crystal	symmetry	case	experiment	theory	result
Sr₂NbSnO₆	No. 123	-	-	MACE-MPA-0 (machine-learned potential)	compression modulus 132 GPa
rock salt iron(II) oxide	-	relaxed from the rocksalt structure	ordered moment = 4.03 μB (for Fe, for the composition Fe₀.₉₉O, at 8 K, by neutron diffraction, on a powder)	r²SCAN	N(E) within ~0.2 eV of EF 0.638 states/eV per atom; spin polarization near the Fermi level -99.63 %; largest single-site spin moment (m_max) 3.684 Bohr magnetons